Calculated properties

Cs2F4KRb (P2/m) was studied in HSE12s, where its electron effective mass equals 0.45 electron masses.
CdCu2Se2SiTe2 (Fmm2) was studied in PET-MAD-S 1.6+D3(BJ) (machine-learned potential), where its shear modulus (Hill average) equals 21.93 GPa, its Young's modulus (Hill average) equals 58.53 GPa, its Poisson's ratio (Hill average) equals 0.334, its longitudinal speed of sound in a polycrystal equals 3.923 km/s, its transverse speed of sound in a polycrystal equals 1.957 km/s and its elastic Debye temperature equals 224.6 K.
Ru3Ti4W (I4/mmm) was studied in HSEsol, where its theoretical band gap equals 0.00 eV.
monoclinic tungsten trioxide (P21/c) was studied in DFT (PBEsol), where its volume equals 13.7 Å³ per atom. Experimentally, it has a volume of 13.22 Å³/atom (diffraction).
Within DFT (PBEsol), ordered SrSe0.5Te0.5 (R-3m) is found to have a theoretical smallest direct gap of 2.273 eV.
InGa2AlAs4 (I-4) was studied in DFT (r2SCAN), where its theoretical smallest direct gap equals 1.088 eV.
Within M06-SX, rock-salt ScS (Fm-3m) (-1.5% uniaxial strain along [001]) is found to have a volume of 17.4 Å³ per atom. When unstrained ScS (Fm-3m) is measured, the volume is 17.23 Å³/atom (diffraction).
Hf2N2Sc (Immm) (in the unit cell of ScTi2N2) was studied in DFT (r2SCAN), where its phonon-limited resistivity at 300 K equals 35.8 μΩ cm.
Ca4MgS5 (Immm) was studied in DFT (PBEsol), where its volume equals 21.4 Å³ per atom.
Hf2C (P-31m) was studied in PET-OMAD-S (machine-learned potential), where its lowest optical phonon at the zone centre (negative if imaginary) equals 101.5 cm⁻¹.
Within r2SCAN+SOC, Ta3Au2 (I4/mmm) is found to have a theoretical band gap of 0.00 eV.
Within PET-OMat-S (machine-learned potential), As2MgSr2 (Cmc21) is found to have a volume of 29.3 Å³ per atom.
Within DFT (LDA), Br6HfRb2 (I4/m) is found to have a volume of 30.4 Å³ per atom.
Within PET-OMAD-S (machine-learned potential), CaSnS2 (P4/mmm) (remark: without LO-TO splitting) is found to have a highest zone-center phonon of 216 cm⁻¹.
RuTi4W (P4/mmm) was studied in HSE12s, where its theoretical band gap equals 0.00 eV.
Within PET-OMat-S (machine-learned potential), IrPtW2 (Pmm2) is found to have a bulk modulus of 297 GPa.